First-principles data

Formula & Symmetry & Functional & Remark & Result & measured \\
\hline
Cd₂ZnS₂Te & P3m1 & PBEsol & - & C44 15.88 GPa; Poisson's ratio (Voigt–Reuss–Hill average) 0.353; polycrystalline longitudinal elastic wave velocity vl 3.871 km s⁻¹; S-wave velocity of the polycrystalline material 1.846 km s⁻¹; θD from elastic constants 209.5 K & - \\
Pt₂NiCu₅ & P4̄m2 & PET-OMat-S (machine-learned potential) & - & C44 93.90 GPa; Poisson's ratio (Voigt–Reuss–Hill average) 0.341 & - \\
Mg₄VO₅ & I4/m & SevenNet-l3i5 (machine-learned potential) & not the ground state & C44 91.53 GPa; Poisson's ratio (Voigt–Reuss–Hill average) 0.243; polycrystalline longitudinal elastic wave velocity vl 8.088 km s⁻¹; S-wave velocity of the polycrystalline material 4.711 km s⁻¹; θD from elastic constants 724.3 K & - \\
K₅PtAuO₂ & P4/mmm & MACE-MPA-0 (machine-learned potential) & - & C44 7.54 GPa; Poisson's ratio (Voigt–Reuss–Hill average) 0.270 & - \\
Co₂Ga₂Ge & P3̄m1 & MACE-MPA-0 (machine-learned potential) & - & C44 66.80 GPa; Poisson's ratio (Voigt–Reuss–Hill average) 0.293; polycrystalline longitudinal elastic wave velocity vl 5.296 km s⁻¹; S-wave velocity of the polycrystalline material 2.863 km s⁻¹; θD from elastic constants 397.3 K & - \\
CoNi₄Cu₃ & P3m1 & EAM (force field) & - & C44 48.46 GPa; Poisson's ratio (Voigt–Reuss–Hill average) 0.299 & - \\
MgYAu₂Zn₂ & P3̄m1 & PET-MAD-S 1.6 (machine-learned potential) & - & C44 27.88 GPa; Poisson's ratio (Voigt–Reuss–Hill average) 0.323; polycrystalline longitudinal elastic wave velocity vl 3.736 km s⁻¹; S-wave velocity of the polycrystalline material 1.911 km s⁻¹; θD from elastic constants 239.4 K & - \\
Zn3Al2Se6 & R3 & MACE-MPA-0 (machine-learned potential) & - & C44 22.41 GPa; Poisson's ratio (Voigt–Reuss–Hill average) 0.276 & - \\
ZrHgS₂ & R3̄m & PBEsol & doubtful: it relaxed to a cell whose proportions differ from the given one's by over 8% & C44 4.97 GPa; Poisson's ratio (Voigt–Reuss–Hill average) 0.233 & - \\
Pt₅Sn₂ & P4/mmm & PET-OMat-S (machine-learned potential) & - & C44 66.03 GPa; Poisson's ratio (Voigt–Reuss–Hill average) 0.351 & - \\
Cd₃ZnSTe₃ & R3m & MACE-MPA-0 (machine-learned potential) & - & C44 12.52 GPa; Poisson's ratio (Voigt–Reuss–Hill average) 0.334; polycrystalline longitudinal elastic wave velocity vl 3.362 km s⁻¹; S-wave velocity of the polycrystalline material 1.677 km s⁻¹; θD from elastic constants 175.9 K & - \\
Zr₂FePtAs₂ & I4̄2d & MACE-MPA-0 (machine-learned potential) & - & C44 49.71 GPa; highest phonon frequency at q = 0 for the cell used in the calculation 244.7 cm⁻¹; Poisson's ratio (Voigt–Reuss–Hill average) 0.361; polycrystalline longitudinal elastic wave velocity vl 4.919 km s⁻¹; S-wave velocity of the polycrystalline material 2.294 km s⁻¹; θD from elastic constants 292.7 K & - \\
Mg₅LaY₂ & I4/mmm & PET-OMAD-S (machine-learned potential) & - & C44 30.96 GPa; Poisson's ratio (Voigt–Reuss–Hill average) 0.294; polycrystalline longitudinal elastic wave velocity vl 4.212 km s⁻¹; S-wave velocity of the polycrystalline material 2.277 km s⁻¹; θD from elastic constants 254.2 K & - \\
TaRh₄ & I4/mmm & PET-OMat-S (machine-learned potential) & - & C44 136.5 GPa; Poisson's ratio (Voigt–Reuss–Hill average) 0.294; polycrystalline longitudinal elastic wave velocity vl 5.343 km s⁻¹; S-wave velocity of the polycrystalline material 2.888 km s⁻¹; θD from elastic constants 390.5 K & - \\
Ti₂CrAg & P4/mmm & PET-OMat-S (machine-learned potential) & - & C44 31.41 GPa; Poisson's ratio (Voigt–Reuss–Hill average) 0.375 & - \\
KTlTe₂ & I4/mcm & PET-OMat-S (machine-learned potential) & - & C44 0.57 GPa; Poisson's ratio (Voigt–Reuss–Hill average) 0.402; polycrystalline longitudinal elastic wave velocity vl 1.861 km s⁻¹; S-wave velocity of the polycrystalline material 0.754 km s⁻¹; θD from elastic constants 76.19 K & - \\
HfNb₂N & P4/nmm & PET-MAD-S 1.6 (machine-learned potential) & - & C44 38.59 GPa; Poisson's ratio (Voigt–Reuss–Hill average) 0.342; polycrystalline longitudinal elastic wave velocity vl 4.762 km s⁻¹; S-wave velocity of the polycrystalline material 2.335 km s⁻¹; θD from elastic constants 316.7 K & - \\
Ni2Au3CuSn6 & P-31m & SevenNet-0 (machine-learned potential) & - & C44 25.14 GPa; Poisson's ratio (Voigt–Reuss–Hill average) 0.395; polycrystalline longitudinal elastic wave velocity vl 3.406 km s⁻¹; S-wave velocity of the polycrystalline material 1.421 km s⁻¹; θD from elastic constants 174.4 K & - \\
TaCo2Ni & R-3m & MACE-MPA-0 (machine-learned potential) & - & C44 105.5 GPa; Poisson's ratio (Voigt–Reuss–Hill average) 0.299; polycrystalline longitudinal elastic wave velocity vl 5.799 km s⁻¹; S-wave velocity of the polycrystalline material 3.107 km s⁻¹; θD from elastic constants 448.5 K & - \\
FeCo₄Pt & P6/mmm & MACE-MPA-0 (machine-learned potential) & - & C44 32.30 GPa; Poisson's ratio (Voigt–Reuss–Hill average) 0.361; polycrystalline longitudinal elastic wave velocity vl 5.169 km s⁻¹; S-wave velocity of the polycrystalline material 2.409 km s⁻¹; θD from elastic constants 350.4 K & - \\
Zr8Sn & I4/mmm & MACE-MPA-0 (machine-learned potential) & - & C44 54.79 GPa; Poisson's ratio (Voigt–Reuss–Hill average) 0.363; polycrystalline longitudinal elastic wave velocity vl 4.387 km s⁻¹; S-wave velocity of the polycrystalline material 2.036 km s⁻¹; θD from elastic constants 241.0 K & - \\
PdNi₄ & I4/m & EAM (force field) & - & C44 96.27 GPa; Poisson's ratio (Voigt–Reuss–Hill average) 0.328; polycrystalline longitudinal elastic wave velocity vl 5.096 km s⁻¹; S-wave velocity of the polycrystalline material 2.581 km s⁻¹; θD from elastic constants 378.5 K & - \\
Ga₅P₄Sb & I4̄ & PET-OMAD-S+D3(BJ) (machine-learned potential) & - & C44 56.30 GPa; Poisson's ratio (Voigt–Reuss–Hill average) 0.266; HV (empirical estimate) 6.425 GPa; polycrystalline longitudinal elastic wave velocity vl 5.308 km s⁻¹; S-wave velocity of the polycrystalline material 2.998 km s⁻¹; θD from elastic constants 360.7 K & - \\
SnGe3Si3 & R3m & MACE-MPA-0 (machine-learned potential) & - & C44 29.85 GPa; Poisson's ratio (Voigt–Reuss–Hill average) 0.292; HV (empirical estimate) 5.026 GPa & - \\
Ag₂AlBSe₄ & I4̄ & MACE-MPA-0 (machine-learned potential) & - & C44 18.84 GPa; Poisson's ratio (Voigt–Reuss–Hill average) 0.375; polycrystalline longitudinal elastic wave velocity vl 3.893 km s⁻¹; S-wave velocity of the polycrystalline material 1.740 km s⁻¹; θD from elastic constants 207.0 K & - \\
WCr3Al2C2 & P3m1 & PET-OMat-S (machine-learned potential) & - & C44 110.6 GPa; Poisson's ratio (Voigt–Reuss–Hill average) 0.241; polycrystalline longitudinal elastic wave velocity vl 6.656 km s⁻¹; S-wave velocity of the polycrystalline material 3.890 km s⁻¹; θD from elastic constants 564.2 K & - \\
Ir₄Ni₅ & I4/mmm & PET-OMat-S (machine-learned potential) & - & C44 145.3 GPa; Poisson's ratio (Voigt–Reuss–Hill average) 0.307; polycrystalline longitudinal elastic wave velocity vl 5.092 km s⁻¹; S-wave velocity of the polycrystalline material 2.686 km s⁻¹; θD from elastic constants 384.6 K & - \\
Sc₂O₃ & R3̄c & PBEsol & - & C44 88.46 GPa; Poisson's ratio (Voigt–Reuss–Hill average) 0.303; polycrystalline longitudinal elastic wave velocity vl 8.687 km s⁻¹; S-wave velocity of the polycrystalline material 4.621 km s⁻¹; θD from elastic constants 680.8 K & Sc2O3 (Ia-3): Poisson's ratio 0.288 (polycrystal, 99.8% dense, ultrasonic pulse-echo), longitudinal speed of sound 8.803 km/s (polycrystal, 99.8% dense, ultrasonic pulse-echo), transverse speed of sound 4.8 km/s (at room temperature, by ultrasonic pulse-echo, on a polycrystal) \\
Pd₄NiPt₄ & I4/mmm & EAM (force field) & - & C44 92.61 GPa; highest phonon frequency at q = 0 for the cell used in the calculation 196.4 cm⁻¹; Pd₄Ni₅–Pd₄Pt₅ mixing energy (I4/mmm endmembers as reference) -30.86 meV atom⁻¹; Poisson's ratio (Voigt–Reuss–Hill average) 0.381; polycrystalline longitudinal elastic wave velocity vl 4.658 km s⁻¹; S-wave velocity of the polycrystalline material 2.041 km s⁻¹ & - \\
Pd₂InGa & P6₃/mmc & PET-OMAD-S (machine-learned potential) & - & C44 51.32 GPa; Poisson's ratio (Voigt–Reuss–Hill average) 0.343; polycrystalline longitudinal elastic wave velocity vl 4.355 km s⁻¹; S-wave velocity of the polycrystalline material 2.130 km s⁻¹; θD from elastic constants 278.3 K & - \\
AlSiO₃ & P3̄1m & PBEsol & - & C44 58.95 GPa; Poisson's ratio (Voigt–Reuss–Hill average) 0.261; polycrystalline longitudinal elastic wave velocity vl 9.328 km s⁻¹; S-wave velocity of the polycrystalline material 5.303 km s⁻¹; θD from elastic constants 793.7 K & - \\
Ti₄Co₅Cu & P4/mmm & PET-OMat-S (machine-learned potential) & - & C44 71.53 GPa; Poisson's ratio (Voigt–Reuss–Hill average) 0.324 & - \\